[DFT (PBE)] tetragonal WO2Se (space group No. 123): average volume per atom = 18 A^3/atom
[SevenNet-0 (machine-learned potential)] monoclinic molybdenum vanadium oxide (MoV3O8) (space group No. 8), at a pressure of 12 GPa: average volume per atom = 12 A^3/atom
[SevenNet-0 (machine-learned potential)] trigonal Cu2MgSiO4 (space group No. 164), at a pressure of 3 GPa: average volume per atom = 11 A^3/atom
[DFT (PBEsol)] B1 TaC: average volume per atom = 11 A^3/atom; vs lab value: volume = 11.04 Å³/atom (diffraction)
[WC] monoclinic niobium oxide (NbO2) (space group No. 12), (001)-plane biaxial strain: +0.75%: average volume per atom = 14 A^3/atom; vs lab value: unstrained NbO2 (I41/a): volume = 11.72 Å³/atom (diffraction)
[DFT (PBEsol)] monoclinic In3NP2 (space group No. 6), (001)-plane biaxial strain: -0.8%: average volume per atom = 21 A^3/atom
[PET-OMat-S (machine-learned potential)] CaCu5-type LaNi5, (0001)-plane biaxial strain: -0.8%: average volume per atom = 14 A^3/atom; vs lab value: unstrained LaNi5 (P6/mmm): volume = 14.46 Å³/atom (diffraction)
[r2SCAN+D3(BJ)] monoclinic TiSiP2I2 (space group No. 6), at a pressure of 0.5 GPa: average volume per atom = 26 A^3/atom
[r2SCAN meta-GGA] MgHfAgTl (space group F-43m): average volume per atom = 20 A^3/atom
[PBE+U] triclinic RbFe2P6O18 (space group No. 2): average volume per atom = 15 A^3/atom
[DFT-LDA] gamma-P3N5: average volume per atom = 9 A^3/atom; vs lab value: volume = 9.25 Å³/atom (diffraction)
[PET-OMat-S (machine-learned potential)] zircon GdVO4, (110)-plane biaxial strain: -2%: average volume per atom = 14 A^3/atom; vs lab value: unstrained GdVO4 (I41/amd): volume = 13.63 Å³/atom (diffraction)
[DFT (PBEsol)] Pd: average volume per atom = 15 A^3/atom; vs lab value: volume = 14.71 Å³/atom (diffraction)
[PET-MAD-S 1.6 (machine-learned potential)] Cd3Se3O10 (space group P21), -4.5% biaxial strain in the (010) plane: average volume per atom = 14 A^3/atom; vs lab value: unstrained Cd3Se3O10 (P21): volume = 14.24 Å³/atom (293 K, diffraction)
[DFT (PBE)] hexagonal MoP, (0001)-plane biaxial strain: -1.5%: average volume per atom = 14 A^3/atom; vs lab value: unstrained MoP (P-6m2): volume = 14.35 Å³/atom (diffraction)
[DFT (PBEsol)] tetragonal yttrium scandium indium nitride (YScInN3) (space group No. 107), (100)-plane biaxial strain: -1%: average volume per atom = 13 A^3/atom
[MACE-MPA-0 (machine-learned potential)] orthorhombic scandium aluminum oxide (ScAlO3) (space group No. 74): average volume per atom = 10 A^3/atom; vs lab value: ScAlO3 (Pnma): volume = 9.30 Å³/atom (293 K, diffraction)
[r2SCAN+D3(BJ)] orthorhombic P (space group No. 64), at a pressure of 0.5 GPa (remark: doubtful: it relaxed to a cell whose proportions differ from the given one's by over 8%): average volume per atom = 19 A^3/atom; vs lab value: P (Cmce) at ambient pressure: volume = 19.03 Å³/atom (293 K, diffraction)
[r2SCAN meta-GGA] orthorhombic GeSiCSn (space group No. 25), at a pressure of 4 GPa: average volume per atom = 17 A^3/atom
[DFT (PBEsol)] monoclinic hafnium zirconium vanadium nitride (HfZr2VN4) (space group No. 12): average volume per atom = 11 A^3/atom
[SevenNet-0 (machine-learned potential)] trigonal CoNiIn intermetallic (space group No. 156): average volume per atom = 14 A^3/atom
[SevenNet-l3i5 (machine-learned potential)] Ca2HfSnO6 (space group Fm-3m): average volume per atom = 14 A^3/atom
[MACE-MPA-0 (machine-learned potential)] cubic WSeO6 (space group No. 225): average volume per atom = 13 A^3/atom
[CHGNet 0.3.0+D3(BJ) (machine-learned potential)] cubic double perovskite Cs2InBiBr6: average volume per atom = 41 A^3/atom
[MACE-MPA-0 (machine-learned potential)] spinel Sn3N4 (space group No. 227): average volume per atom = 13 A^3/atom
[DFT (PBE)] cubic indium telluride (InTe) (space group No. 225), (001)-plane biaxial strain: -1%: average volume per atom = 31 A^3/atom; vs lab value: unstrained InTe (Fm-3m): volume = 29.22 Å³/atom (diffraction)
[DFT-LDA] monoclinic NbS2Cl2 (space group No. 12), ε_[100] = -2.4%, uniaxial: average volume per atom = 20 A^3/atom; vs lab value: unstrained NbS2Cl2 (C2/m): volume = 21.90 Å³/atom (diffraction)
[SevenNet-l3i5 (machine-learned potential)] orthorhombic MoCr3 intermetallic (space group No. 65): average volume per atom = 13 A^3/atom
[DFT (PBE)] 4H-Si (space group P63/mmc), +2% biaxial strain in the (11-20) plane: average volume per atom = 21 A^3/atom; vs lab value: unstrained Si (Fd-3m): volume = 20.02 Å³/atom (298 K, diffraction)
[r2SCAN meta-GGA] indium nitride (InN), at a pressure of 4.5 GPa: average volume per atom = 15 A^3/atom; vs lab value: InN (P63mc) at ambient pressure: volume = 15.39 Å³/atom (diffraction)
[PET-OMat-S (machine-learned potential)] orthorhombic sodium iron zinc arsenide (Na4Fe3ZnAs4) (space group No. 25), ε_[100] = +0.5%, uniaxial: average volume per atom = 19 A^3/atom
[DFT (PBEsol)] InGa2PAs2 (space group Imm2), -3% biaxial strain in the (001) plane: average volume per atom = 23 A^3/atom